Simulation summary

tetragonal O2 Zr1 (P4$_{2}$/nmc)
functional: r²SCAN
static dielectric constant: 55.9
observed: static permittivity 26 (tetragonal, ceramic, 298 K, at 100 kHz)

antifluorite Li$_{2}$O, (110)-plane biaxial strain: +2.4%
functional: AM05
static dielectric constant: 8.3
observed: Li2O (Fm-3m): static permittivity 8.06 (by infrared reflectivity, on a single crystal)

tetragonal As1 Br1 Zn2 (P$\bar{4}$m2)
functional: GGA-PBEsol
remark: doubtful
static dielectric constant: 12.9

tetragonal As2 Cd1 Li2 Mg1 (P$\bar{4}$m2)
functional: GGA-PBEsol
remark: doubtful
static dielectric constant: 16.3

monoclinic Ba2 Cd2 Cu2 S5 (C2/m), uniaxial [001] strain of +1%
functional: GGA-PBEsol
remark: doubtful
static dielectric constant: 16.7

rhombohedral Ge3 Hf3 N8 (R$\bar{3}$m)
functional: r²SCAN
static dielectric constant: 24.1

BeCd3Te3Se (R3m)
functional: r²SCAN
static dielectric constant: 10.5

tetragonal As2 Br1 I1 Zn4 (I$\bar{4}$), +1.6% biaxial (100) strain at constant perpendicular cell length
functional: GGA-PBEsol
remark: doubtful
static dielectric constant: 17.4

monoclinic Ba2 O5 Sb2 (P2$_{1}$/c)
functional: r²SCAN
static dielectric constant: 57.4

orthorhombic Ag2 Se3 Ti1 (Imm2)
functional: r²SCAN
static dielectric constant: 12.3

beta-Ge$_{3}$N$_{4}$
functional: r²SCAN
static dielectric constant: 9.3
observed: Ge3N4 (phase not stated): static permittivity 6.5 (film)

rhombohedral F2 H1 Na1 (R$\bar{3}$m)
functional: r²SCAN
static dielectric constant: 5.1